First-principles data

GW (G0W0 from PBE) gives ScAlAs₂ (P3m1) a calculated band gap E_g of 2.32 eV.
PW91 predicts that zinc-blende GaP (F-43m) (at 1 GPa) has a calculated band gap E_g of 1.61 eV. In the lab, GaP (zinc blende, F-43m) at ambient pressure shows a band gap of 2.26 eV (indirect).
GLLB-SC gives wurtzite ZnO (P63mc) (-2.25% biaxial strain in the (0001) plane, other dimensions held) a calculated band gap E_g of 2.37 eV. Experimentally, unstrained ZnO (P63mc) has a band gap of 3.34 eV.
GGA-PBEsol predicts that ZnTe ((001) biaxial strain, ε_∥ = -3.6%, ε_⊥ = 0) has a calculated band gap E_g of 1.57 eV. When unstrained ZnTe (cubic, F-43m) is measured, the band gap is 2.28 eV (300 K, direct).
GGA-PBE predicts that NiAs-type PtBi has a calculated band gap E_g of 0.00 eV. In the lab, it shows a band gap of 0 eV (B8_1, a metal, no gap).
DFT-LDA gives NiSi₃P₄ (I4̄2m) (biaxial ε_∥ = -1%, (001) plane) a calculated band gap E_g of 0.23 eV.
HSE06@PBE gives CdCl2-type CdBr₂ a calculated band gap E_g of 3.80 eV. Measurements on it find a band gap of 4.47 eV.
HSE06@PBE predicts that CuAu-ordered GaAlN2 (P-4m2) (+1% biaxial strain in the (001) plane, other dimensions held) has a calculated band gap E_g of 4.00 eV.
GW (G0W0 from PBE) predicts that ZnSe ((110) biaxial strain, ε_∥ = +3%, ε_⊥ = 0) has a calculated band gap E_g of 1.97 eV. In the lab, unstrained ZnSe (zincblende, F-43m) shows a band gap of 2.7 eV (298 K).
TPSS predicts that AlB2-type VB₂ (P6/mmm) has a calculated band gap E_g of 0.00 eV. Experiment gives it a band gap of 0 eV (a metal, no gap).
HSE predicts that Rb₂Sb₂Al₂O₇ (P3̄m1) has a calculated band gap E_g of 4.62 eV.
GGA-PBE predicts that Rb₂PtC₂ (P3̄m1) (lattice parameters set to Cs₂PtC₂ values) has a calculated band gap E_g of 0.96 eV.